FeGa4N5 (C2); DFT (r2SCAN); calculated lowest direct bandgap: 2.01 eV
GdOF (No. 62); DFT (r2SCAN); calculated lowest direct bandgap: 5.00 eV
InYCa2Se4 (No. 65); hybrid DFT (HSE06); calculated lowest direct bandgap: 1.71 eV
laffittite (HgAgAsS3); hybrid DFT (HSE06); calculated lowest direct bandgap: 2.24 eV [measured: optical gap = 1.9 eV (at an unstated temperature)]
V4MgO5 (No. 87); r²SCAN+U; calculated lowest direct bandgap: 2.34 eV
ThCuCsSe3 (No. 63); DFT (r2SCAN); calculated lowest direct bandgap: 2.02 eV
Lu2AsO2 (No. 72); hybrid DFT (HSE06); calculated lowest direct bandgap: 1.66 eV
Tc2MoBa3O9 (No. 12); r²SCAN+U; calculated lowest direct bandgap: 0.74 eV